{"formula": "LaPd2P2", "sg": "I4/mmm, #139", "case": "+2.4% (001) biaxial strain", "xc": "PET-OMat-S (machine-learned potential)", "volume [Å³/atom]": 18}
{"formula": "BaSnP2O8", "sg": "C2/m, #12", "case": "uniaxial ε_[001] = +2.4%, ε⊥ = 0", "xc": "r2SCAN+D3(BJ)-ATM", "remark": "doubtful", "hole mass (harmonic mean over directions) [m_e]": 2.339}
{"formula": "PtCu2Al2", "sg": "R3m, #160", "xc": "PBEsol", "density of states within about 0.2 eV of the Fermi level [states/eV per atom]": 0.394, "Drude plasma energy (mean over directions) [eV]": 6.235, "Drude plasma energy (in the basal plane) [eV]": 6.656, "Drude plasma energy (along c) [eV]": 5.293, "resistivity times mean free path, ρλ (mean over directions) [10⁻¹⁶ Ω m²]": 9.640, "resistivity times mean free path, ρλ (in the basal plane) [10⁻¹⁶ Ω m²]": 8.090}
{"formula": "beta-tridymite SiO2", "sg": "P63/mmc", "case": "-2% biaxial strain in the (11-20) plane", "xc": "non-SCC DFTB (tight binding)", "volume [Å³/atom]": 16, "experiment": "unstrained SiO2 (P63/mmc): volume 15.23 Å³/atom (diffraction)"}
{"formula": "TaNb2B2", "sg": "P4/mbm, #127", "case": "+3% (001) biaxial strain", "xc": "PBE", "volume [Å³/atom]": 13}
{"formula": "hexagonal GST225", "sg": "P-3m1, #164", "case": "at p = 4.5 GPa", "xc": "PBE", "computed band gap [eV]": 0.0, "experiment": "Ge2Sb2Te5 (hexagonal, P-3m1) at ambient pressure: optical gap 0.5 eV"}
{"formula": "InGaNBi", "sg": "P3m1, #156", "case": "applied [11-20]–[1-100] shear of +2.25%", "xc": "rev-vdW-DF2", "density of states within about 0.2 eV of the Fermi level [states/eV per atom]": 0.201, "mean Fermi velocity [10⁵ m/s]": 9.488, "energy relative to the unstrained cell [meV/atom]": 0.933, "shear stress [GPa]": 0.547}
{"formula": "InGaNAs", "sg": "Cm, #8", "xc": "LDA", "volume [Å³/atom]": 20}
{"formula": "TaZrSi2", "sg": "R-3m", "case": "-1% biaxial strain in the (0001) plane", "xc": "r2SCAN", "volume [Å³/atom]": 18}
{"formula": "Pt4B3", "sg": "C2/c", "case": "on the lattice of Ni4B3", "xc": "LDA", "mean distance to the nearest neighbour [Å]": 1.915, "mean distance from the Pt site to its 5 nearest neighbours [Å]": 2.081}
{"formula": "Fe3PtPd", "sg": "P4mm, #99", "xc": "MACE-MPA-0 (machine-learned potential)", "bulk modulus [GPa]": 174}
{"formula": "BiSbTe3", "case": "sheet, +3% biaxial strain in its plane", "xc": "r2SCAN+D4", "remark": "doubtful", "electron affinity [eV]": 4.7}
{"formula": "La2MoN2O2", "sg": "P-6m2, #187", "xc": "PBEsol", "volume [Å³/atom]": 15}
{"formula": "magnesium monoxide", "sg": "P42/mnm, #136", "xc": "LDA", "computed band gap [eV]": 3.4, "experiment": "MgO (rock-salt, Fm-3m): band gap 8.0 eV (approximate value)"}
{"formula": "Zn6S3Se2Te", "sg": "P3m1, #156", "xc": "PBE", "lattice constant a [Å]": 4.003, "lattice constant c [Å]": 19.63, "density [g/cm³]": 4.718, "mean distance to the nearest neighbour [Å]": 2.409}
{"formula": "La4MnFeO8", "sg": "Cmmm, #65", "xc": "r2SCAN", "net magnetic moment [μB/atom]": 0.1}
{"formula": "Ge2Si", "sg": "P3m1, #156", "xc": "r2SCAN", "remark": "without LO-TO splitting", "highest zone-center phonon frequency [cm-1]": 408}
{"formula": "RuNiSi2", "sg": "Pmn21, #31", "xc": "PBE", "formation energy [eV/atom]": -0.6}
{"formula": "B4P3N", "sg": "P-43m", "xc": "PET-OMAD-S (machine-learned potential)", "volume [Å³/atom]": 10}
{"formula": "rocksalt chromium(III) nitride", "xc": "MACE-MPA-0 (machine-learned potential)", "remark": "not the ground state", "volume [Å³/atom]": 9, "experiment": "volume 8.92 Å³/atom (diffraction)"}
{"formula": "NbS2Cl2", "sg": "C2/m, #12", "xc": "PBE+D3(BJ)", "shortest distance from Nb to its first shell of neighbours [Å]": 2.482, "longest distance from Nb to its first shell of neighbours [Å]": 2.872}
{"formula": "CdSnSeTe", "sg": "P4/mmm", "case": "on the lattice of PbSnSeTe", "xc": "PBEsol", "density of states within about 0.2 eV of the Fermi level [states/eV per atom]": 0.238, "mean Fermi velocity [10⁵ m/s]": 6.005}
{"formula": "SrAl2TiO6", "sg": "R32, #155", "xc": "PBE", "remark": "doubtful: it includes the strain energy of another functional's geometry", "formation energy [eV/atom]": -2.7}
{"formula": "ordered GaSe0.5S0.5", "case": "nanosheet, under an in-plane biaxial strain of +1%", "xc": "PBEsol", "energy relative to the unstrained cell [meV/atom]": 1.504, "mean in-plane stress, positive in tension [N/m]": 0.966}
{"formula": "LiBiHf2O6", "sg": "I-42m, #121", "xc": "PBEsol", "computed smallest direct gap [eV]": 2.325}
{"formula": "HfSSe", "sg": "P3m1", "case": "+1.5% biaxial strain in the (0001) plane", "xc": "vdW-DF", "computed band gap [eV]": 1.1}
{"formula": "zirconium(IV) oxide", "sg": "P42/nmc, #137", "case": "+1.2% (001) biaxial strain", "xc": "PBEsol", "volume [Å³/atom]": 11, "experiment": "unstrained ZrO2 (P42/nmc): volume 11.13 Å³/atom (diffraction)"}
{"formula": "Pt2PdNiSi4", "sg": "Pm, #6", "case": "applied [100]–[010] shear of +3.6%", "xc": "LAK", "density of states within about 0.2 eV of the Fermi level [states/eV per atom]": 0.271, "energy relative to the unstrained cell [meV/atom]": 3.701, "shear stress [GPa]": 2.281}
{"formula": "Ta2Nb3MoC6", "sg": "P3m1, #156", "case": "-3% (11-20) biaxial strain", "xc": "PET-OMat-S (machine-learned potential)", "volume [Å³/atom]": 11}
{"formula": "ordered Sn0.5Ge0.5Se", "sg": "Pmc21, #26", "case": "uniaxial strain ∥ [100]: -3%", "xc": "HSE06@PBE", "computed smallest direct gap [eV]": 1.594}
{"formula": "wurtzite aluminium nitride", "case": "uniaxial strain ∥ [0001]: +2%", "xc": "PBEsol", "lowest optical phonon at the zone centre (negative if imaginary) [cm⁻¹]": 231.1}
{"formula": "Cu2CdSnO4", "sg": "P-3m1, #164", "case": "at p = 8 GPa", "xc": "PBE+U+D3(BJ)", "density of states within about 0.2 eV of the Fermi level [states/eV per atom]": 0.499, "largest spin moment on one atom [μB]": 0.003}